{"formula": "tetragonal CaIr4Zn8", "sg": "I4/mmm", "case": "neutral Ca(Ir) center, 26-atom cell, from the pure elements", "xc": "r2SCAN+SOC", "remark": "doubtful: it includes the strain energy of another functional's geometry", "defect formation energy [eV]": 1.88}
{"formula": "CsRb3Li2Sb2", "sg": "Pm", "xc": "vdW-DF-C09", "mean electron mass [m_e]": 0.15}
{"formula": "tetragonal CuZrP2", "sg": "P4/nmm", "xc": "PET-OMAD-S (machine-learned potential)", "shear modulus (Hill average) [GPa]": 69.85, "Young's modulus (Hill average) [GPa]": 178.3, "elastic constant C11 [GPa]": 230.3, "elastic constant C12 [GPa]": 78.89, "elastic constant C13 [GPa]": 92.96, "elastic constant C33 [GPa]": 205.4}
{"formula": "Mg2FeGa3", "sg": "P63/mmc", "case": "neutral Mg-on-Fe antisite, 36-atom cell", "xc": "HISS", "density of states within about 0.4 eV of the Fermi level [states/eV per atom]": 0.219, "spin polarisation near the Fermi level [%]": -3.53, "net spin moment of the cell [μB]": 11.09, "largest spin moment on one atom [μB]": 2.843}
{"formula": "La2PtGe3", "sg": "Pmm2", "case": "Ca substituting for La (next to 8 Ge and 4 Pt), 1 in 8", "xc": "r²SCAN", "substitution energy [eV]": 0.77}
{"formula": "tetragonal MoCo3Si5", "sg": "I-4m2", "case": "neutral Mo(Si) center (site 3 of 3), 36-atom cell", "xc": "r²SCAN", "mean outward shift of the defect site's first shell of neighbours [Å]": -0.010, "largest shift of a host atom [Å]": 0.069}
{"formula": "cubic RhPtGe", "sg": "F-43m", "xc": "PET-OMat-S (machine-learned potential)", "remark": "without LO-TO splitting", "top optical phonon [cm-1]": 235}
{"formula": "tetragonal Au4Ag4Sn", "sg": "I4/mmm", "xc": "PET-OMat-S (machine-learned potential)", "energy of formation [eV/atom]": -0.07}
{"formula": "monoclinic Ti2Mo3Si4 (100)", "sg": "P21/c", "case": "12.3 Å film", "xc": "DFT-LDA", "remark": "doubtful: it includes the strain energy of another functional's geometry", "surface energy [J/m2]": 2.21}
{"formula": "Ba3MgFe2O9", "sg": "P-3m1", "xc": "r²SCAN", "lattice constant a [Å]": 5.577, "lattice constant c [Å]": 6.847}
{"formula": "rhombohedral Rh2Co3 (11-20)", "sg": "R-3m", "case": "10.3 Å film", "xc": "GGA-PBEsol", "density of states within about 0.2 eV of the Fermi level [states/eV per atom]": 1.338, "spin polarisation near the Fermi level [%]": -30.58, "largest spin moment on one atom [μB]": 1.996}
{"formula": "tetragonal VSn2", "sg": "I4/mcm", "experiment": "VSn2 (Fddd): volume 20.24 Å³/atom (diffraction)", "xc": "r²SCAN", "volume [Å³/atom]": 20.1}